First-principles data

r2SCAN+rVV10 predicts that tetragonal As3In4Se (I-42m, No. 121) has a magnetization M of 0.00 μ_B/atom.

DFT-r2SCAN gives hexagonal MnTe2Zr6 (P-62m, No. 189) a maximum local moment m_max of 2.75 μB, a magnetization of 0.14 T, a magnitude of the spin polarisation P at the Fermi energy of 10 % and a ferromagnetic stabilization energy relative to the lowest competing magnetic order of 30 meV per magnetic atom.

DFT-r2SCAN predicts that the hexagonal GeHfOs(11-21) surface (P-62m, No. 189) has a specific surface energy of 1.81 J/m^2.

r2SCAN+rVV10 predicts that the tetragonal Ag2S4SiSr(101) surface (I-42m, No. 121) has a specific surface energy of 0.61 J/m^2.

DFT-r2SCAN predicts that orthorhombic CGaZr3 (Cmcm, No. 63) has an average volume per atom of 17.8 Å^3/atom.

DFT-r2SCAN gives hexagonal Hf2MnRe3 (P6_3/mmc, No. 194) a lowest energy change on exchanging the positions of two dissimilar atoms of 0.55 eV.

r2SCAN+rVV10 gives Ba2GeSb2 (P21/c) an average volume per atom of 36.3 Å^3/atom.

RPBE predicts that the L21 AlCo2Fe(331) surface has a workfunction of 4.27 eV.

r2SCAN, against HSE06's band edges gives vanadium incorporated on the germanium sublattice in monoclinic CdCu2GeS2Se2 (C2, No. 5) a donor depth below Ec of 0.82 eV, an acceptor ionisation energy (EA − EV) of 0.92 eV and a deepest defect transition level, from the nearer of the VBM and CBM of 0.38 eV.

r2SCAN+rVV10 predicts that tetragonal AuInSe2 (I-42m, No. 121) has an average volume per atom of 27.8 Å^3/atom.

DFT-HSE06 predicts that CsLaW2O8 (C2/c) has a calculated E_gap of 5.41 eV.

DFT-PBEsol gives tetragonal Nb8Ta (I4/mmm, No. 139) an average volume per atom of 17.6 Å^3/atom.

r2SCAN+U predicts that monoclinic Li2MnNiO8Ti2 (C2/m, No. 12) has a shear modulus μ of 71 GPa and an E of 181 GPa.

r2SCAN+rVV10 gives tetragonal Ta3Te2 (I4/mmm, No. 139) a density of 11.83 g cm⁻³, an E_hull (compound itself excluded from the hull) of 9 meV/atom, a cohesive energy per atom of 6.22 eV/atom and a total DOS at the Fermi energy of 0.46 per eV per atom.

DFT-HSE06 predicts that monoclinic Rb2S3Si (C2/m, No. 12) has a magnetization M of 0.00 μ_B/atom.

DFT-r2SCAN gives the monoclinic As2BaO7Zn(10-4) surface (P2_1/c, No. 14) a specific surface energy of 0.67 J/m^2.

DD-r2SCANH with spin-orbit coupling predicts that hexagonal Ag7Al8AuO16 (P-6m2, No. 187) has a calculated E_gap of 2.86 eV.

r2SCAN+rVV10 predicts that tetragonal B2Mn5Si (I4/mcm, No. 140) has a density of 6.71 g cm⁻³, an E_hull (compound itself excluded from the hull) of 28 meV/atom, a cohesive energy per atom of 4.72 eV/atom and a total DOS at the Fermi energy of 0.52 per eV per atom.

DFT-r2SCAN predicts that Cu2Ta4O11 (C2/c) has an E_form of -2.60 eV/atom.

DFT-r2SCAN gives the (010) surface of TaSbO4 (Pnna) a specific surface energy of 0.47 J/m^2.

HSE06 with spin-orbit coupling where it matters, at 300 K gives orthorhombic AgBaLaTe3 (Pnma, No. 62) a HSE06 density-of-states hole mass mdh of 0.53 m_0.

DFT-r2SCAN predicts that the monoclinic Hf4NO(100) surface (P2_1/c, No. 14) has a specific surface energy of 1.78 J/m^2.

DFT-r2SCAN predicts that the (110) surface of NbCo2B4 (Immm) (no spin) has a workfunction of 4.69 eV.

derived from the study of a defect (r2SCAN, against HSE06's band edges), and from the study of self-trapping (r2SCAN, with the carrier's self-interaction removed) gives H_i in orthorhombic Ba3O4Sn (Pmn2_1, No. 31) an energy cost of replacing a hole with a proton of -0.73 eV.

DFT-HSE06 predicts that monoclinic CdCu2In2Se5 (Cm, No. 8) has a calculated min. direct gap of 0.60 eV and a calculated band gap with SOC of 0.56 eV.

r2SCAN+rVV10 predicts that triclinic In17RuSe27 (P1, No. 1) has a shear modulus μ of 13 GPa and an E of 35 GPa.

Experiment gives CuORb (I4/mmm) a volume of 22.04 Å³/atom (diffraction). DFT-HSE06 predicts that tetragonal CuORb (I4/mmm, No. 139) has an average volume per atom of 22.3 Å^3/atom.

r2SCAN+rVV10 gives triclinic Cd15Hg8MoS8Se16 (P1, No. 1) a maximum local moment m_max of 2.16 μB, a magnetization of 0.00 T, a magnitude of the spin polarisation P at the Fermi energy of 0.00 % and a ferromagnetic stabilization energy relative to the lowest competing magnetic order of -9 meV per magnetic atom.

r2SCAN+U gives monoclinic Bi2FeNaO6 (P2_1, No. 4) an E_form of -1.42 eV/atom.

DFT-r2SCAN predicts that orthorhombic CHf3Pd (Cmcm, No. 63) has an average volume per atom of 17.0 Å^3/atom.

DFT-r2SCAN gives the cubic Al12Mg16Ti(211) surface (I-43m, No. 217) a specific surface energy of 0.83 J/m^2.

r2SCANh predicts that monoclinic Cu3KTe2 (C2/m, No. 12) has a calculated min. direct gap of 1.43 eV, a density of 5.67 g cm⁻³ and an E_hull (compound itself excluded from the hull) of -5 meV/atom.